Computed values

HSE06+D3 gives ZnEuGeS4 in Fddd, #70 a magnetic moment per atom of 0.50 μ_B/atom. PET-OMat (a learned potential that was trained on PBE), at its own relaxed structure and not DFT's gives TaFe2 in P63/mmc a cell volume per atom of 12.9 Å³ per atom. BLYP predicts that K2B4O7 in P-1, #2 has a unit cell dimension a of 6.612 angstrom, a cell parameter along the b axis of 9.911 angstrom, a unit cell dimension c of 10.617 angstrom, a unit-cell parameter α of 89.01 degrees, a lattice parameter β of 77.47 degrees and an interaxial angle gamma of 79.13 degrees. Experimentally, RbCl (Fm-3m) has a refractive index of 1.4936 (cubic, at 589 nm). DFT-r2SCAN predicts that rocksalt RbCl (remark: of the electrons alone, at long wavelengths) has an optical refractive index of 1.50 and a double refraction of 0.000. In experiments on ZnCs2Ge3Se8 (P212121), a = 7.576, b = 12.619, c = 17.654 Å (293 K, diffraction, on the paper's own axes). DFT-PBEsol predicts that ZnCs2Ge3Se8 in P212121, #19 has a unit cell dimension a of 7.540 angstrom, a cell parameter along the b axis of 12.567 angstrom and a unit cell dimension c of 17.635 angstrom. When Fe12PbO19 (P63/mmc) is measured, the saturation moment per atom is 0.581 μB (M-type hexagonal ferrite (magnetoplumbite), 0 K). HSE06+D3 gives magnetoplumbite (Fe12PbO19) (remark: D3 may have made this false) a magnetic moment per atom of 0.62 μ_B/atom. Measurements on CdYb2S4 (Fd-3m) find a volume of 24.24 Å³/atom (diffraction). BLYP gives CdYb2S4 thiospinel a cell volume per atom of 26.5 Å³ per atom. LAK gives blue bronze Mo10K3O30 an enthalpy of formation of -2.23 eV/atom. BLYP gives layered perovskite RuSr2O4 an enthalpy of formation of -2.22 eV/atom. In experiments on Si (Fd-3m), the static permittivity is 11.7 (cubic, 298 K). HSE06+D3 predicts that Si has a static dielectric constant of 11.1. rVV10 predicts that CrLiGe2O6 pyroxene has a computed smallest valence-to-conduction band separation at the same k-point of 1.58 eV. When ZnCu (Pm-3m) is measured, a = 2.951 Å (CsCl type (B2)). SCAN predicts that beta′-ZnCu has a unit cell dimension a of 2.902 angstrom.